First-principles data

Heusler Rh2CuSn (Fm-3m), +2.4% biaxial strain in the (001) plane / GGA-PBEsol / cell volume per atom 14.8 Å³ per atom; vs observed: unstrained Rh2CuSn (Fm-3m): volume = 14.51 Å³/atom (diffraction)
CuPt-ordered InAs$_{0.5}$Sb$_{0.5}$ / GGA-PBE / cell volume per atom 33.5 Å³ per atom
ordered InGa$_{0.5}$Al$_{0.5}$O$_3$ (Cm), -2% biaxial strain in the (001) plane / GGA-PBEsol / cell volume per atom 11.3 Å³ per atom
defect chalcopyrite CdGa$_2$Se$_4$ / PET-OMAD-S (machine-learned potential) / cell volume per atom 25.3 Å³ per atom; vs observed: volume = 25.28 Å³/atom (diffraction)
Si$_3$CGe$_2$ (P3m1), +0.75% biaxial strain in the (0001) plane / GGA-PBEsol / cell volume per atom 17.7 Å³ per atom
tetragonal PbTiO$_3$ (P4mm) / r²SCAN / cell volume per atom 13.2 Å³ per atom; vs observed: volume = 12.66 Å³/atom (90 K, diffraction)
rock-salt PtH / MACE-MPA-0 (machine-learned potential) / cell volume per atom 9.3 Å³ per atom
SnSi2CGe2 (I-4m2), +0.8% biaxial strain in the (001) plane / r²SCAN / cell volume per atom 19.3 Å³ per atom
ordered NiP$_{0.5}$As$_{0.5}$ (Amm2), +1.5% uniaxial strain along [010] / GGA-PBEsol / cell volume per atom 13.1 Å³ per atom
TaGa3 (I4/mmm), at 6 GPa / GGA-PBEsol / cell volume per atom 14.9 Å³ per atom; vs observed: TaGa3 (I4/mmm) at ambient pressure: volume = 16.05 Å³/atom (diffraction)
Y$_3$Ti$_3$Al$_2$C$_2$ (P4mm), +4.5% biaxial strain in the (100) plane / PET-MAD-S 1.6 (machine-learned potential) / cell volume per atom 20.0 Å³ per atom
Ruddlesden-Popper Ba$_2$SnO$_4$ (I4/mmm) / PET-OMat-S (machine-learned potential) / cell volume per atom 17.1 Å³ per atom; vs observed: volume = 16.17 Å³/atom (diffraction)